Computed values

compound  space group  system  measured  method  remark  computed band gap [eV]
SrTe₂Tl₂  No. 166  -  -  HSE  -  1.48
AsRhSe  No. 198  -  -  r²SCAN  -  1.08
Ho₂O₄Pd  No. 64  -  -  r²SCAN  4f levels left out  0.70
natisite-type Li₂O₅SiV  -  -  -  r²SCAN+U  -  2.27
SrTe₂  No. 140  -  -  r²SCANh  -  1.06
BCu₂GaSe₄  No. 82  -  -  HSE  -  2.17
CaCuN  P42/mmc  -  -  r²SCAN  -  0.48
AuBi₂  No. 205  -  -  r²SCAN+rVV10  -  0.00
Mg₁₆P₁₆PdSr₇  No. 8  -  -  r²SCANh  -  0.57
Ge₂S₆Si  No. 72  -  -  HSE  -  2.73
Sr2GeO4  P21/c  -  -  HSE  -  5.52
Au₃La₃Sb₄  No. 220  -  band gap = 0.15 eV (polycrystal, optical reflectivity)  HSE  -  0.91
O₇P₂Pd₂  No. 15  start: r²SCAN  -  GW (G₀W₀@r²SCAN)  -  2.96
Tl3NbSe4  I-43m  -  -  HSE  -  2.61
Na₂O₄Pd₃  No. 71  -  -  r²SCAN  -  0.58
high cristobalite (O₂Si)  -  -  O2Si (quartz, P3121): band gap = 9.0 eV (approximate)  HSE  -  7.17
NdO₄Rb₅  No. 59  -  -  DD-RSH-CAM  4f levels left out  4.95
chalcopyrite AgGaSe₂  -  -  band gap = 1.83 eV (direct)  DD-r²SCANH with spin-orbit coupling  -  1.52
BMnO₃  No. 15  -  -  HSE  -  2.70
NbO₆TeTl  No. 46  -  -  r²SCAN  -  3.15
CuKO  No. 139  -  -  HSE  -  2.93
Tl3AgTe2  P21/c  -  -  HSE  -  0.90
CaH₄Rb₂  No. 139  -  -  an optimally tuned hybrid with spin-orbit coupling  -  6.24
Sr8P5F  I-4  -  -  HSE  -  1.70
K2ThTe3  C2/m  -  -  HSE  -  2.65
Pb3TiO5  P21  -  -  DD-r²SCANH with spin-orbit coupling  -  3.92
Al₇Ta  No. 225  -  -  r²SCAN  -  0.00
ordered Hf₀.₅Ti₀.₅O₂  No. 18  -  Hf0.5Ti0.5O2 (orthorhombic, Pbcn): optical gap = 3.42 eV (nanostructure, nanocrystalline sputtered film, allowed indirect transition, optical transmission)  G0W0 with spin-orbit coupling  -  4.53
Al₂MgO₄  No. 14  -  -  an optimally tuned hybrid  -  7.67
CdGeIn₂Sb₄  No. 121  -  -  HSE06+D3  -  0.46
AlCuP₂S₆  No. 14  -  -  r²SCAN  -  2.58
Ni₂Zn₅  No. 127  -  -  r²SCAN  -  0.00